DFT results

Zn$_{3}$SiSe (space group P3m1), nanosheet, number of layers: 1 / LDA (remark: doubtful: it includes the strain energy of another functional's geometry) / formation energy 0.10 eV per atom
Ag$_{3}$LaBa$_{2}$O$_{7}$ (space group Pmmm), $\mathrm{N_{O}}$ center (site 1 of 4), doped with 7.14% nitrogen / r²SCAN / N(E) within ~0.4 eV of E$_{F}$ 0.313 states/eV per atom
WMoTe4 (space group Pmn21) / rev-vdW-DF2 / N(E) within ~0.4 eV of E$_{F}$ 0.303 states/eV per atom
In$_{3}$AsSb$_{2}$ (space group I-4m2) / HSE03 / calculated band gap E$_{g}$ 0.00 eV
NbLi$_{4}$KO$_{5}$ (space group P-1) / r²SCAN / unit-cell parameter a 5.778 Å / unit-cell parameter b 5.890 Å / lattice constant c 8.213 Å; vs expt.: a = 8.169, b = 5.922, c = 5.897 Å (single crystal, X-ray diffraction, on the paper's own axes)
A15 PbNb$_{3}$, neutral $\mathrm{H_{i}}$ center, in the lead-rich limit, using a cell of 32 atoms / r²SCAN / formation energy -0.24 eV
ZnSn$_{7}$O$_{8}$ (space group Cm), nanosheet, 2L / PBE+D3(BJ) / effective mass of electrons 0.62 m0
SnCaGeO$_{5}$ (space group C2/c) / rigid-ion Morse (force field) / largest normal-mode wavenumber at the simulation cell's Brillouin-zone center 914.6 cm^-1